Task: estimate the DFT-r2SCAN result for the K2MnH6 (110) surface (Fm-3m, No. 225) (8.6 Å thick film).
Answer: net magnetization 0.33 μB per atom

Task: estimate the DFT-r2SCAN result for a (001) thin film of PtCu4 (thickness ~7 Å, Co replacing the outermost Cu atoms).
Answer: net magnetization 0.85 μB per atom

Task: estimate the DFT-r2SCAN result for the Zr5FeZn4 (110) surface (P4/mmm, No. 123) (9.2 Å thick film).
Answer: net magnetization 0.32 μB per atom

Q: What does DFT-HSE06 give for the FePd3 (11-20) surface (R-3m, No. 166) (8.2 Å thick film) (remark: doubtful: the cells may be in different spin or electronic states, so their differences needn't come from the stated change)?
A: The net magnetization is 1.04 μB per atom.

Q: What does optB86b-vdW give for Fe6ZrGe4 (R-3m) (remark: not the ground state)?
A: The net magnetization is 1.17 μB per atom.

Q: What does B3LYP give for CsK2Cr3Te6 (C2/m, No. 12)?
A: The net magnetization is 0.75 μB per atom.

Q: What does DFT-HSE06 give for the FeAu4 (001) surface (I4/mmm, No. 139) (9.9 Å thick film)?
A: The net magnetization is 0.67 μB per atom.

Task: estimate the HISS result for Fe3N2 (Pnma, No. 62).
Answer: net magnetization 1.97 μB per atom

In the lab, MnFeAl2 (alloy, Pm-3m) shows a saturation moment per atom of 0.44 μB (2 K, SQUID).
Q: What does DFT-HSE06 give for MnFeAl2 (I-4m2)?
A: The net magnetization is 1.41 μB per atom.

Q: What does DFT (LDA) give for Fe2Co3Pd2 (C2/m, No. 12)?
A: The net magnetization is 1.56 μB per atom.

Task: estimate the DFT-HSE06 result for Ba3FeRuZnO9 (P3m1) (remark: not the ground state).
Answer: net magnetization 0.40 μB per atom

Q: What does BLYP give for the MnFe6Al5 (010) surface (Cmmm, No. 65) (18.0 Å thick film)?
A: The net magnetization is 0.54 μB per atom.

Q: What does TM give for Cu2SnSiF12 (P-1, No. 2)?
A: The net magnetization is 0.12 μB per atom.

Q: What does B3PW91 give for MnPt2O6 (P-31m, No. 162)?
A: The net magnetization is 0.33 μB per atom.

Q: What does DFT-r2SCAN give for the ordered CoGa0.75Al0.25 (110) surface (P4/mmm, No. 123) (4.0 Å thick film)?
A: The net magnetization is 0.74 μB per atom.

In experiments on EuGa2Al2 (I4/mmm), the saturation moment per atom is 1.4 μB (tetragonal ordered BaAl4-type, Al on 4d and Ga on 4e, single crystal, 1.8 K, magnetisation isotherms up to 7 T).
Task: estimate the DFT-HSE06 result for EuGa2Al2 (I4/mmm).
Answer: net magnetization 1.41 μB per atom

Q: What does DFT-r2SCAN give for Fe5MnCoNi5 (Cm, No. 8)?
A: The net magnetization is 1.95 μB per atom.

Task: estimate the r2SCAN+rVV10 result for an ultrathin sheet of CoTeMoO6 (P21212, No. 18) (layer count 2) (remark: not the ground state).
Answer: net magnetization 0.33 μB per atom

Q: What does DFT-HSE06 give for the Co3Ga (100) surface (I4/mmm, No. 139) (7.2 Å thick film)?
A: The net magnetization is 1.33 μB per atom.

Task: estimate the DFT-HSE06 result for the Mn2B (010) surface (Fddd, No. 70) (3.5 Å thick film).
Answer: net magnetization 2.22 μB per atom

Task: estimate the DFT-r2SCAN result for CuWO4 (P21/c, No. 14) (remark: not the ground state).
Answer: net magnetization 0.17 μB per atom

Task: estimate the DFT-r2SCAN result for the RbGdO2 (11-20) surface (R-3m, No. 166) (7.0 Å thick film).
Answer: net magnetization 1.75 μB per atom

Q: What does rVV10+SOC give for an ultrathin sheet of Li2UBr6 (P-31c, No. 163) (layer count 2) (remark: not the ground state)?
A: The net magnetization is 0.20 μB per atom.

Q: What does SOGGA give for PrSn2 (Cmmm)?
A: The net magnetization is 0.74 μB per atom.

Task: estimate the HISS result for the ZrMn2B2 (100) surface (I4/mmm, No. 139) (11.8 Å thick film).
Answer: net magnetization 1.39 μB per atom

Task: estimate the r2SCAN+rVV10 result for the NaTl2CrCl6 (11-20) surface (P-3m1, No. 164) (6.9 Å thick film).
Answer: net magnetization 0.30 μB per atom

Task: estimate the MGGAC result for VSn2 (P6222, No. 180).
Answer: net magnetization 0.33 μB per atom

Task: estimate the DFT-HSE06 result for FeCu3Sb4Te4 (Pm, No. 6) (remark: not the ground state).
Answer: net magnetization 0.25 μB per atom

Q: What does DFT-PBEsol give for a (100) thin film of Co2PtNi3Al6 (t_film ≈ 12 Å, surface ∥ parent {102}_tet, Ru replacing the outermost Co)?
A: The net magnetization is 0.05 μB per atom.

Q: What does DFT-PBEsol give for the CoGe (100) surface (Pnma, No. 62) (13.4 Å thick film)?
A: The net magnetization is 0.23 μB per atom.

Task: estimate the DFT-r2SCAN result for FeN2 (Pnnm, No. 58) (remark: doubtful: it relaxed to a cell whose proportions differ from the given one's by over 8%).
Answer: net magnetization 0.59 μB per atom

Q: What does DFT-HSE06 give for the FePd3Au (001) surface (C2/c, No. 15) (9.0 Å thick film)?
A: The net magnetization is 0.81 μB per atom.